* HgPbO3 (R32), biaxial ε∥ = +2%, (0001) plane: PET-OMAD-S (machine-learned potential) mean atomic volume 14.7 Å3/atom
* perovskite-type Mn4C: DFT-PBE (remark: doubtful) mean atomic volume 10.7 Å3/atom
* ScGaN2 (P3m1), biaxial ε∥ = +2%, (11-20) plane: BLYP mean atomic volume 14.1 Å3/atom
* WMo2ReS8 (Pmm2), uniaxially strained by +2.4% along [010]: GFN1-xTB (tight binding) (remark: doubtful: it relaxed to a cell whose proportions differ from the given one's by over 8%) mean atomic volume 17.8 Å3/atom
* Ba2MnHgS4 (P4/mmm), spin polarisation off: DFT-PBE mean atomic volume 27.7 Å3/atom
* PdAuCu2Sn2 (Cmcm): DFT-PBE mean atomic volume 17.9 Å3/atom
* MnFe2CoNi8 (Pmm2), biaxial ε∥ = +0.8%, (010) plane: PET-OMat-S (machine-learned potential) mean atomic volume 11.2 Å3/atom
* In2Ga3AlSb6 (P3m1), +1% biaxial strain in the (0001) plane: DFT-r2SCAN mean atomic volume 31.5 Å3/atom
* AgAu2 (Immm): EAM (force field) mean atomic volume 16.8 Å3/atom
* MgLa2O4 (I4/mmm), -0.8% biaxial strain in the (001) plane: PET-OMat-S+D3(BJ) (machine-learned potential) mean atomic volume 13.3 Å3/atom
* W5Mo2 (C2/m), biaxial ε∥ = -0.8%, (010) plane: MACE-MPA-0 (machine-learned potential) mean atomic volume 15.8 Å3/atom
* half-Heusler NbCoSb (F-43m), biaxial ε∥ = +2.4%, (001) plane: DFT (LDA) mean atomic volume 17.2 Å3/atom
* BVO4 (Cmmm): rev-vdW-DF2 mean atomic volume 8.3 Å3/atom
* Nb2Ru3Ag (R-3m): DFT-PBE mean atomic volume 16.1 Å3/atom
* cubic CaZrO3 (Pm-3m), P = 1.5 GPa: PET-MAD-S 1.6 (machine-learned potential) mean atomic volume 13.7 Å3/atom; vs experimental value: CaZrO3 (Pm-3m) at ambient pressure: volume = 12.99 Å³/atom (diffraction)
* Chevrel phase Mo6CaS8: DFT-PBE mean atomic volume 18.7 Å3/atom
* Cu2AsBr (P3m1), uniaxially strained by +1.5% along [11-20]: PBE+D3(BJ) mean atomic volume 20.3 Å3/atom
* HfTiN2 (Pmmn): DFT-PBE mean atomic volume 10.7 Å3/atom
* tetragonal CaTiO3 (I4/mcm), biaxial ε∥ = -1.2%, (001) plane: DFT-r2SCAN mean atomic volume 11.1 Å3/atom; vs experimental value: unstrained CaTiO3 (I4/mcm): volume = 11.76 Å³/atom (298 K, diffraction)
* high quartz (SiO2), uniaxially strained by +1.5% along [1-100]: non-SCC DFTB (tight binding) mean atomic volume 13.1 Å3/atom; vs experimental value: unstrained SiO2 (P6222): volume = 13.23 Å³/atom (diffraction)
* NbMo2 (I4/mmm): DFT-PBE mean atomic volume 16.5 Å3/atom
* CuPt-ordered Ga2PAs (R3m), +1.6% uniaxial strain along [0001]: PET-OMat-S (machine-learned potential) mean atomic volume 22.5 Å3/atom
* RuPt2NiSi2 (R-3m), P = 20 GPa: PET-OMat-S (machine-learned potential) mean atomic volume 12.6 Å3/atom
* Sc2LuAl3O9 (Cmmm): DFT-PBE mean atomic volume 9.8 Å3/atom
* Co6ZrSiGe5 (P-6m2): DFT-PBEsol mean atomic volume 12.6 Å3/atom
* K2PtSeS (Pmmm), -1.6% biaxial strain in the (001) plane: PET-OMat-S (machine-learned potential) mean atomic volume 25.9 Å3/atom
* GaAlAsSb (R3m): SevenNet-l3i5+D3(BJ) (machine-learned potential) mean atomic volume 25.4 Å3/atom
* RbHg2AsSe (I-4m2): MACE-MPA-0 (machine-learned potential) mean atomic volume 36.5 Å3/atom
* Cd2SeTe (P-4m2): PBE+SOC mean atomic volume 32.5 Å3/atom
* Zn2SnGeO6 (R3), biaxial ε∥ = -0.8%, (0001) plane: DFT-PBEsol mean atomic volume 10.4 Å3/atom
* ZrPtPd2Ge2 (P2/m): DFT-PBE mean atomic volume 16.8 Å3/atom
* AlB2N3 (Cmc21), P = 16 GPa: PET-OMat-S (machine-learned potential) mean atomic volume 6.9 Å3/atom